Q: What does PBEsol give for sinoite (disilicon dinitride oxide) ([010] axis strained uniaxially by +2%)?
A: The distance from Si to its farthest first-shell neighbor is 1.742 Å and the average transverse strain is -0.346 %.

Task: estimate the LDA result for BaGaSiH [P3m1].
Answer: cell volume per atom 19.4 Å^3/atom
As measured, it has a volume of 21.11 Å³/atom (diffraction).

Task: estimate the MS2 result for InBr [Cmcm].
Answer: conduction-band effective mass 0.21 m₀

Task: estimate the PBEsol result for BaAlGeH [P3m1] ([0001] axis strained uniaxially by +0.8%).
Answer: calculated minimum direct band gap 1.187 eV